WC predicts that an aluminum-for-silicon substitution in TaSiC2 (R3m, rhombohedral) (site fraction 1/7) has a density of states within about 0.4 eV of the Fermi energy of 0.330 states/eV per atom.

DFT-LDA predicts that the (100) face of ordered GaP0.8Sb0.2 (I-4m2, tetragonal) (7.9-Å-thick slab) (remark: doubtful: it includes the strain energy of another functional's geometry) has a surface energy σ of 0.88 J/m2.

MACE-MPA-0 (machine-learned potential) gives ordered GaP0.25As0.5Sb0.25 (Cm, monoclinic) a volume per atom of 24.3 A^3/atom.

HSE predicts that a neutral vacant sulfur site (site 2 of 3) in ordered MoS1.5Se0.5 (P3m1, trigonal) (24-atom simulation cell) has a calculated widest gap in the density of states around E_F of 0.525 eV and a calculated energy separation between the highest filled and lowest empty states of 0.525 eV. Experiment gives MoS1.5Se0.5 (alloy, P63/mmc) an optical gap of 1.79 eV (1 layer, photoluminescence).

SevenNet-l3i5 (machine-learned potential) gives the (110) face of Li2CaSi (P4/mmm, tetragonal) (7.5-Å-thick slab) a surface energy σ of 0.33 J/m2.

GGA-PBEsol predicts that an aluminum-for-zinc substitution (12-fold site) in Ag5Zn8 (I-43m, cubic) (site fraction 1/16) has a substitutional energy of -0.16 eV.

DFT-LDA predicts that the (010) face of InAl3AsBi3 (Cm, monoclinic) (6.6-Å-thick slab) (remark: doubtful: it includes the strain energy of another functional's geometry) has a surface energy σ of 0.55 J/m2.

HSE predicts that the (010) face of Sb2SeTe2 (Pm, monoclinic) (10.5-Å-thick slab) has an ionisation energy of 5.13 eV.

GGA-PBE predicts that the (100) face of tetragonal hafnia (7.1-Å-thick slab) (remark: doubtful: it includes the strain energy of another functional's geometry) has a surface energy σ of 0.97 J/m2.

r²SCAN predicts that a (10-10) film of InN (about 12 Å thick, with Ga for the outermost In) has an ionisation energy of 5.58 eV.

optB88-vdW predicts that ScGa3O6 (R-3, rhombohedral) (remark: doubtful: it includes the strain energy of another functional's geometry) has an E_f of -2.43 eV/atom.

GGA-PBE predicts that a neutral Si-on-Ni antisite in CoNi2Si6 (P-3m1) (36-atom cell) has a density of states within about 0.4 eV of the Fermi energy of 0.277 states/eV per atom.